AuCu3-type UPb3 (Pm-3m): calculated and measured properties

Density
- calculated, DFT (PBEsol): 13.42 g/cm³
- lab: 12.98 g/cm³ (AuCu3 type, 298 K, X-ray diffraction)
- lab: 12.93 g/cm³ (L12, X-ray density, X-ray powder diffraction)

Band gap
- calculated, DFT (PBEsol): 0.00 eV
- calculated, PBEsol+SOC: 0.00 eV
- calculated, DFT (r2SCAN): 0.00 eV
- calculated, hybrid DFT (HSE06): 0.00 eV
- calculated, DFT (LDA): 0.00 eV
- calculated, mBEEF: 0.00 eV
- lab: 0 eV (a metal, no gap)

Volume
- calculated, SevenNet-0 (machine-learned potential): 28.35 Å³/atom
- calculated, DFT (r2SCAN): 28.69 Å³/atom
- calculated, DFT (PBEsol): 26.59 Å³/atom
- lab: 27.49 Å³/atom (diffraction)
- lab: 27.36 Å³/atom (diffraction)

Lattice constant a
- calculated, DFT (PBEsol): 4.738 Å
- lab: 4.79 Å (AuCu3 type, powder)